Computed values

r2SCAN meta-GGA gives wurtzite BAs (P63mc) a lattice thermal conductivity at room temperature, averaged over x, y and z of 1070 W m⁻¹ K⁻¹, a κph(300 K) perpendicular to the c axis of 1155 W m⁻¹ K⁻¹, a κph ∥ c at room temperature of 900.1 W m⁻¹ K⁻¹ and a κl,avg (300 K, no isotope scattering) of 1234 W m⁻¹ K⁻¹. Experiment gives BAs (F-43m) a thermal conductivity of 1500 W/(m K) (295 K, nanosecond TDTR) and a thermal conductivity of 1200 W/(m K) (300 K). Experiment gives BAs (zincblende, F-43m) a thermal conductivity of 1200 W/(m K) (single crystal, two-step CVT growth).
PET-MAD-S 1.6+D3(BJ) (machine-learned potential) predicts that berndtite (SnS2) (P-3m1) has a lattice thermal conductivity at room temperature, averaged over x, y and z of 10.23 W m⁻¹ K⁻¹, a κph(300 K) perpendicular to the c axis of 14.38 W m⁻¹ K⁻¹, a κph ∥ c at room temperature of 1.915 W m⁻¹ K⁻¹ and a κl,avg (300 K, no isotope scattering) of 10.46 W m⁻¹ K⁻¹. In the lab, SnS2 (P-3m1) shows a thermal conductivity of 3.45 W/(m K) (nanostructure, 16 nm, in the basal plane, 295 K, microfabricated thermoelectric measurement platform).
PET-MAD-S 1.6+D3(BJ) (machine-learned potential) gives HfSiO4 (P4/nbm) a lattice thermal conductivity at room temperature, averaged over x, y and z of 15.97 W m⁻¹ K⁻¹, a κph(300 K) perpendicular to the c axis of 13.98 W m⁻¹ K⁻¹, a κph ∥ c at room temperature of 19.95 W m⁻¹ K⁻¹ and a κl,avg (300 K, no isotope scattering) of 16.11 W m⁻¹ K⁻¹. As measured, HfSiO4 (I41/amd) has a thermal conductivity of 11 W/(m K) (polycrystal, 295 K) and a thermal conductivity of 13.3 W/(m K) (polycrystal, 97.6% dense, 303 K, laser flash and hot disk).
r2SCAN meta-GGA predicts that ordered Mg0.5Zn0.5O (P4/mmm) (at a pressure of 15 GPa) has a lattice thermal conductivity at room temperature, averaged over x, y and z of 38.46 W m⁻¹ K⁻¹, a κph(300 K) perpendicular to the c axis of 38.26 W m⁻¹ K⁻¹, a κph ∥ c at room temperature of 38.84 W m⁻¹ K⁻¹ and a κl,avg (300 K, no isotope scattering) of 40.44 W m⁻¹ K⁻¹.
r2SCAN meta-GGA gives MgZnSe2 (R3m) a lattice thermal conductivity at room temperature, averaged over x, y and z of 14.12 W m⁻¹ K⁻¹, a κph(300 K) perpendicular to the c axis of 14.76 W m⁻¹ K⁻¹, a κph ∥ c at room temperature of 12.83 W m⁻¹ K⁻¹ and a κl,avg (300 K, no isotope scattering) of 15.07 W m⁻¹ K⁻¹.
PET-OMat-S (machine-learned potential) predicts that MgTe (R3m) (at a pressure of 0.5 GPa) has a lattice thermal conductivity at room temperature, averaged over x, y and z of 9.163 W m⁻¹ K⁻¹, a κph(300 K) perpendicular to the c axis of 9.208 W m⁻¹ K⁻¹, a κph ∥ c at room temperature of 9.074 W m⁻¹ K⁻¹ and a κl,avg (300 K, no isotope scattering) of 9.442 W m⁻¹ K⁻¹.
r2SCAN meta-GGA gives KLiZnTe2 (I-4m2) a lattice thermal conductivity at room temperature, averaged over x, y and z of 1.201 W m⁻¹ K⁻¹, a κph(300 K) perpendicular to the c axis of 1.496 W m⁻¹ K⁻¹, a κph ∥ c at room temperature of 0.612 W m⁻¹ K⁻¹ and a κl,avg (300 K, no isotope scattering) of 1.238 W m⁻¹ K⁻¹.
rev-vdW-DF2 gives Hf2ZrS6 (P-31m) a lattice thermal conductivity at room temperature, averaged over x, y and z of 8.446 W m⁻¹ K⁻¹, a κph(300 K) perpendicular to the c axis of 11.40 W m⁻¹ K⁻¹, a κph ∥ c at room temperature of 2.537 W m⁻¹ K⁻¹ and a κl,avg (300 K, no isotope scattering) of 8.500 W m⁻¹ K⁻¹.
PET-OMAD-S (machine-learned potential) gives B2PSb (R3m) a lattice thermal conductivity at room temperature, averaged over x, y and z of 123.1 W m⁻¹ K⁻¹, a κph(300 K) perpendicular to the c axis of 133.9 W m⁻¹ K⁻¹, a κph ∥ c at room temperature of 101.5 W m⁻¹ K⁻¹ and a κl,avg (300 K, no isotope scattering) of 143.9 W m⁻¹ K⁻¹.
r2SCAN meta-GGA gives NaInSe2 (R3m) a lattice thermal conductivity at room temperature, averaged over x, y and z of 1.887 W m⁻¹ K⁻¹, a κph(300 K) perpendicular to the c axis of 2.296 W m⁻¹ K⁻¹, a κph ∥ c at room temperature of 1.069 W m⁻¹ K⁻¹ and a κl,avg (300 K, no isotope scattering) of 1.894 W m⁻¹ K⁻¹.
r2SCAN meta-GGA gives MgZn2S3 (P3m1) a lattice thermal conductivity at room temperature, averaged over x, y and z of 17.08 W m⁻¹ K⁻¹, a κph(300 K) perpendicular to the c axis of 18.39 W m⁻¹ K⁻¹, a κph ∥ c at room temperature of 14.48 W m⁻¹ K⁻¹ and a κl,avg (300 K, no isotope scattering) of 17.79 W m⁻¹ K⁻¹.
PET-OMat-S (machine-learned potential) gives ordered Ga0.25Al0.75N (P-4m2) (ε_biax = +1% in the (100) plane) a lattice thermal conductivity at room temperature, averaged over x, y and z of 97.15 W m⁻¹ K⁻¹, a κph(300 K) perpendicular to the c axis of 117.9 W m⁻¹ K⁻¹, a κph ∥ c at room temperature of 55.75 W m⁻¹ K⁻¹ and a κl,avg (300 K, no isotope scattering) of 100.5 W m⁻¹ K⁻¹.
DFT (PBEsol) predicts that CsPbSb (P6_3mc) (remark: doubtful: two programs disagree under PBEsol) has a lattice thermal conductivity at room temperature, averaged over x, y and z of 0.853 W m⁻¹ K⁻¹, a κph(300 K) perpendicular to the c axis of 0.855 W m⁻¹ K⁻¹ and a κl,avg (300 K, no isotope scattering) of 0.854 W m⁻¹ K⁻¹.
DFT (PBEsol) predicts that Ba2ZrSnO6 (Fm-3m) (remark: doubtful: two programs disagree under PBEsol) has a lattice thermal conductivity at room temperature, averaged over x, y and z of 6.678 W m⁻¹ K⁻¹ and a κl,avg (300 K, no isotope scattering) of 6.744 W m⁻¹ K⁻¹.
r2SCAN meta-GGA predicts that monoclinic Ga2O3 (at a pressure of 15 GPa) has a lattice thermal conductivity at room temperature, averaged over x, y and z of 24.29 W m⁻¹ K⁻¹ and a κl,avg (300 K, no isotope scattering) of 24.65 W m⁻¹ K⁻¹. Experimentally, Ga2O3 (β, C2/m) at ambient pressure has a thermal conductivity of 21 W/(m K).
PET-OMat-S (machine-learned potential) predicts that chalcopyrite CuInS2 (I-42d) has a lattice thermal conductivity at room temperature, averaged over x, y and z of 7.358 W m⁻¹ K⁻¹, a κph(300 K) perpendicular to the c axis of 7.253 W m⁻¹ K⁻¹, a κph ∥ c at room temperature of 7.569 W m⁻¹ K⁻¹ and a κl,avg (300 K, no isotope scattering) of 7.382 W m⁻¹ K⁻¹. In experiments on it, the thermal conductivity is 0.037 W/(cm K) (chalcopyrite).
DFT (PBEsol) predicts that NiAs-type BaO has a lattice thermal conductivity at room temperature, averaged over x, y and z of 4.237 W m⁻¹ K⁻¹, a κph(300 K) perpendicular to the c axis of 3.937 W m⁻¹ K⁻¹, a κph ∥ c at room temperature of 4.837 W m⁻¹ K⁻¹ and a κl,avg (300 K, no isotope scattering) of 4.246 W m⁻¹ K⁻¹. Experimentally, BaO (Fm-3m) has a thermal conductivity of 3 W/(m K) (300 K, experimental value quoted from Landolt-Börnstein) and a thermal conductivity of 3 W/(m K) (ceramic, 298 K).
PET-OMat-S (machine-learned potential) predicts that GaAl2Sb3 (Imm2) has a lattice thermal conductivity at room temperature, averaged over x, y and z of 28.51 W m⁻¹ K⁻¹ and a κl,avg (300 K, no isotope scattering) of 28.95 W m⁻¹ K⁻¹.
PET-MAD-S 1.6+D3(BJ) (machine-learned potential) gives 1T-HfSe2 (+1.2% shear deformation between [1-100] and [11-20]) a lattice thermal conductivity at room temperature, averaged over x, y and z of 5.922 W m⁻¹ K⁻¹, a κph(300 K) perpendicular to the c axis of 8.070 W m⁻¹ K⁻¹, a κph ∥ c at room temperature of 1.626 W m⁻¹ K⁻¹ and a κl,avg (300 K, no isotope scattering) of 5.971 W m⁻¹ K⁻¹.
PET-OMat-S (machine-learned potential) predicts that scheelite LaNbO4 has a lattice thermal conductivity at room temperature, averaged over x, y and z of 3.199 W m⁻¹ K⁻¹, a κph(300 K) perpendicular to the c axis of 3.471 W m⁻¹ K⁻¹, a κph ∥ c at room temperature of 2.654 W m⁻¹ K⁻¹ and a κl,avg (300 K, no isotope scattering) of 3.200 W m⁻¹ K⁻¹.
PET-OMat-S (machine-learned potential) gives Al2BP3 (P3m1) a lattice thermal conductivity at room temperature, averaged over x, y and z of 29.28 W m⁻¹ K⁻¹, a κph(300 K) perpendicular to the c axis of 28.28 W m⁻¹ K⁻¹, a κph ∥ c at room temperature of 31.29 W m⁻¹ K⁻¹ and a κl,avg (300 K, no isotope scattering) of 29.38 W m⁻¹ K⁻¹.
PET-MAD-S 1.6 (machine-learned potential) gives ordered AlAs0.2Sb0.8 (R3m) (ε_biax = -2.4% in the (0001) plane) a lattice thermal conductivity at room temperature, averaged over x, y and z of 30.30 W m⁻¹ K⁻¹, a κph(300 K) perpendicular to the c axis of 32.67 W m⁻¹ K⁻¹ and a κl,avg (300 K, no isotope scattering) of 30.79 W m⁻¹ K⁻¹.
PET-MAD-S 1.6 (machine-learned potential) predicts that InAlAsSb (P-4m2) has a lattice thermal conductivity at room temperature, averaged over x, y and z of 12.25 W m⁻¹ K⁻¹, a κph(300 K) perpendicular to the c axis of 14.17 W m⁻¹ K⁻¹, a κph ∥ c at room temperature of 8.400 W m⁻¹ K⁻¹ and a κl,avg (300 K, no isotope scattering) of 12.34 W m⁻¹ K⁻¹.
PET-OMat-S (machine-learned potential) predicts that B3As2Sb (P3m1) (ε_biax = -2.25% in the (10-10) plane) has a lattice thermal conductivity at room temperature, averaged over x, y and z of 303.5 W m⁻¹ K⁻¹, a κph(300 K) perpendicular to the c axis of 359.3 W m⁻¹ K⁻¹, a κph ∥ c at room temperature of 192.0 W m⁻¹ K⁻¹ and a κl,avg (300 K, no isotope scattering) of 351.4 W m⁻¹ K⁻¹.
r2SCAN meta-GGA gives Ag2SnSe2Te (Cmc21) (remark: doubtful) a lattice thermal conductivity at room temperature, averaged over x, y and z of 0.468 W m⁻¹ K⁻¹ and a κl,avg (300 K, no isotope scattering) of 0.469 W m⁻¹ K⁻¹.
PET-MAD-S 1.6 (machine-learned potential) predicts that α-GeTe (ε_biax = +1% in the (0001) plane) has a lattice thermal conductivity at room temperature, averaged over x, y and z of 3.780 W m⁻¹ K⁻¹, a κph(300 K) perpendicular to the c axis of 4.435 W m⁻¹ K⁻¹, a κph ∥ c at room temperature of 2.470 W m⁻¹ K⁻¹ and a κl,avg (300 K, no isotope scattering) of 3.903 W m⁻¹ K⁻¹. When GeTe (rhombohedral, R3m) is measured, the thermal conductivity is 3.37 W/(m K) (polycrystal, 7.8e+20 carriers per cm³, 298 K, lattice part) and the thermal conductivity is 8 W/(m K) (300 K, total, p-type with high carrier concentration). When unstrained GeTe (R3m) is measured, the thermal conductivity is 8 W/(m K) (300 K).
PET-OMat-S (machine-learned potential) predicts that MgPb2Se3 (P-3m1) has a lattice thermal conductivity at room temperature, averaged over x, y and z of 0.841 W m⁻¹ K⁻¹, a κph(300 K) perpendicular to the c axis of 0.834 W m⁻¹ K⁻¹, a κph ∥ c at room temperature of 0.853 W m⁻¹ K⁻¹ and a κl,avg (300 K, no isotope scattering) of 0.842 W m⁻¹ K⁻¹.
PET-OMat-S (machine-learned potential) predicts that GeSi2 (P-3m1) (at a pressure of 0.5 GPa) has a lattice thermal conductivity at room temperature, averaged over x, y and z of 64.48 W m⁻¹ K⁻¹, a κph(300 K) perpendicular to the c axis of 70.99 W m⁻¹ K⁻¹, a κph ∥ c at room temperature of 51.48 W m⁻¹ K⁻¹ and a κl,avg (300 K, no isotope scattering) of 74.20 W m⁻¹ K⁻¹.
PET-MAD-S 1.6 (machine-learned potential) gives rock-salt GaN (Fm-3m) (+2% uniaxial strain along [001]) a lattice thermal conductivity at room temperature, averaged over x, y and z of 9.361 W m⁻¹ K⁻¹, a κph(300 K) perpendicular to the c axis of 9.501 W m⁻¹ K⁻¹, a κph ∥ c at room temperature of 9.080 W m⁻¹ K⁻¹ and a κl,avg (300 K, no isotope scattering) of 9.403 W m⁻¹ K⁻¹. When GaN (P63mc) is measured, the thermal conductivity is 2 W/(cm K) (single crystal, 1e+18 carriers per cm³, in the basal plane, 298 K, n-type, laser flash) and the thermal conductivity is 2 W/(cm K) (single crystal, 1e+18 carriers per cm³, along c, 298 K, n-type, laser flash). When unstrained GaN (phase not stated) is measured, the thermal conductivity is 2.1 W/(cm K), or 210 W/(m K) (298 K, high-quality single crystal).
PET-OMAD-S (machine-learned potential) gives ordered Cd0.5Zn0.5Se (P3m1) a lattice thermal conductivity at room temperature, averaged over x, y and z of 4.159 W m⁻¹ K⁻¹, a κph(300 K) perpendicular to the c axis of 4.316 W m⁻¹ K⁻¹, a κph ∥ c at room temperature of 3.846 W m⁻¹ K⁻¹ and a κl,avg (300 K, no isotope scattering) of 4.255 W m⁻¹ K⁻¹.
PET-MAD-S 1.6 (machine-learned potential) gives GeO2 (C2/m) a lattice thermal conductivity at room temperature, averaged over x, y and z of 31.46 W m⁻¹ K⁻¹ and a κl,avg (300 K, no isotope scattering) of 32.74 W m⁻¹ K⁻¹. Experimentally, GeO2 (P42/mnm) has a thermal conductivity of 52.9 W/(m K) (film, 1100 nm, along c, 300 K, time-domain thermoreflectance).
PET-OMAD-S (machine-learned potential) predicts that Li2O (P4_2/mnm) (ε_biax = +2% in the (001) plane) has a lattice thermal conductivity at room temperature, averaged over x, y and z of 16.99 W m⁻¹ K⁻¹, a κph(300 K) perpendicular to the c axis of 12.72 W m⁻¹ K⁻¹, a κph ∥ c at room temperature of 25.52 W m⁻¹ K⁻¹ and a κl,avg (300 K, no isotope scattering) of 17.49 W m⁻¹ K⁻¹.